4H-BaRuO3: calculated and measured properties

Lattice constant c: expt.: 9.506 Å (4-layer polytype, synchrotron X-ray powder diffraction); 9.5 Å (4H, ceramic); 9.5 Å (4-layer polytype, single crystal, single-crystal X-ray diffraction) | calculated: DFT (PBEsol) 9.455 Å; r2SCAN meta-GGA 9.475 Å
Lattice constant a: expt.: 5.729 Å (4-layer polytype, single crystal, single-crystal X-ray diffraction) | calculated: DFT (PBEsol) 5.703 Å; r2SCAN meta-GGA 5.736 Å